First-principles data

## tantalum monocarbide (I4/mmm)
GGA-PBEsol results
density of states within about 0.4 eV of the Fermi energy: 0.321 states/eV per atom

## RuCuAl4 (I422), (100) surface plane, 11.9-Å-thick slab
GGA-PBEsol results
work function: 4.20 eV

## 2H-germanium, (10-10) surface plane, 17.3 Å slab, dangling bonds saturated with H
GGA-PBEsol results
ionization potential (IP): 4.14 eV

## La3FeO6 (R3), Bi substituting for La (site 1 of 3), 1 in 12
RPBE results
net μ_spin per cell: 20 μ_B
largest local spin magnetic moment μ_spin: 3.982 μ_B

## CaSiTe3 (R3m), two-dimensional crystal, 1 monolayer
rev-vdW-DF2 results
average nearest-neighbour interatomic distance: 2.907 Å
distance between the outermost atomic planes: 7.610 Å
a: 3.947 Å

## MnFe6Co (Amm2), neutral Mn vacancy, 32-atom cell, from the pure elements
MACE-MPA-0 (machine-learned potential) results
defect formation energy: 1.90 eV

## MoSSe, nitrogen-on-sulfur substitution (N_S) in a sheet, at an equibiaxial in-plane strain of +1%, 1 of every 12 replaced
HSE06 results
calculated maximum gap around the Fermi energy: 0.911 eV
net μ_spin per cell: 1 μ_B
largest local spin magnetic moment μ_spin: 0.238 μ_B

## Be3Ni (I4/mmm), (100) surface plane, 9.4-Å-thick slab
GGA-PBE results
density of states within about 0.2 eV of the Fermi energy: 0.299 states/eV per atom

## InGa3P2As2 (Fmm2)
PBE+D4 results
calculated band gap: 0.70 eV

## YAuSn (P63mc), cadmium-on-gold substitution (Cd_Au), 8.33% Cd doping
GGA-PBEsol results
density of states within about 0.4 eV of the Fermi energy: 0.263 states/eV per atom

## CoNiSi4 (Pmmn), (100) surface, 5.7 Å film
GGA-PBEsol results
density of states within about 0.2 eV of the Fermi energy: 0.492 states/eV per atom

## AgTlSe (Pnma), (010) surface plane, 4.7-Å-thick slab
HSE06@PBE results
ionization potential (IP): 4.57 eV

## CuPt-ordered InAlP2 (R3m)
PBE0@PBE results
calculated direct gap Eg,dir: 3.041 eV
expt.: Al0.5In0.5P (alloy, F-43m): smallest direct gap = 2.61 eV (film, 6e+17 carriers per cm³, p-type cladding layer in laser structure, photoreflectance)

## Mo2NbReS8, two-dimensional crystal
r²SCAN results
electron affinity χ: 4.38 eV

## Hf2RuNi (Fm-3m)
SevenNet-l3i5 (machine-learned potential) results
elastic stiffness constant C44: 32.03 GPa
Poisson's ratio νH in the Hill approximation: 0.423
aggregate compressional wave velocity VP: 4.119 km/s
vt (polycrystal): 1.502 km/s
θD from elastic constants: 198.5 K

## CoFe (Cmmm), (010) surface plane, 11.9-Å-thick slab
GGA-PBEsol results
calculated band gap: 0.00 eV
expt.: bulk CoFe (phase not stated): band gap = 0 eV (metallic, no gap)

## AgCoAl (I4mm), (110) surface, 8.2 Å film
GGA-PBE results
work function: 4.43 eV

## Bi6Sb2SeS11, two-dimensional crystal
GGA-PBEsol results
remark: doubtful: the k-points may have missed a band edge, or a crossing of bands
calculated band gap: 0.79 eV

## zinc-blende aluminum antimonide
r²SCAN results
cell volume per atom: 29.6 Å^3/atom
expt.: volume = 28.86 Å³/atom (diffraction)

## TiNbSi4 (Amm2), (010) surface plane, 5.3-Å-thick slab
GGA-PBE results
density of states within about 0.2 eV of the Fermi energy: 0.654 states/eV per atom

## AlTaO4 (Pbcn), (010) surface, 5.6 Å film
PBE0@PBE results
calculated band gap: 7.07 eV

## SnPtSe4 (C2/m), sheet, 2 layers
rev-vdW-DF2 results
average nearest-neighbour interatomic distance: 2.569 Å
distance between the outermost atomic planes: 8.709 Å
average spacing between neighboring layers: 5.665 Å

## Al5GaN4P2 (P31m)
LDA results
direction-averaged hole mass mh (harmonic mean): 0.585 mₑ

## Ga6As5Sb (P1), neutral Ga vacancy (site 6 of 6), 24-atom cell, from the pure elements
MACE-MPA-0 (machine-learned potential) results
defect formation energy: 1.92 eV

## WMoO6 (Pmc21), two-dimensional crystal, layer count 3
GGA-PBE results
remark: doubtful
electron affinity χ: 8.53 eV

## zinc zirconate (R3c), (11-20) surface plane, 7.9-Å-thick slab
GGA-PBEsol results
ionization potential (IP): 6.49 eV

## PbSnSSe (P3m1), Cl substituting for Se, 1 in 9
rev-vdW-DF2 results
substitution energy E_sub: -0.45 eV

## TiPtGe (R3m), neutral titanium vacancy (V_Ti), biaxially strained by -0.5% in the (111) plane, supercell of 24 atoms, pure-element chemical potentials
r²SCAN results
defect formation energy: 4.47 eV

## wurtzite cadmium telluride (P63mc), (10-10) surface plane, 15.9-Å-thick slab
HSE03 results
ionization potential (IP): 5.59 eV
expt.: CdTe (phase not stated): ionisation energy = 5.78 eV (photothreshold)

## PtSSe (P21/m), neutral Pt vacancy, 24-atom cell, from the pure elements
r2SCAN+rVV10 results
remark: doubtful: it includes the strain energy of another functional's geometry
defect formation energy: 3.00 eV

## SnSb2Se2Te2 (R3m)
vdW-DF-C09 results
remark: doubtful: it includes the strain energy of another functional's geometry
formation energy per atom: -0.24 eV per atom

## CdHfAs2O8 (I-4m2), (100) surface plane, 3.4-Å-thick slab
GGA-PBE results
ionization potential (IP): 6.90 eV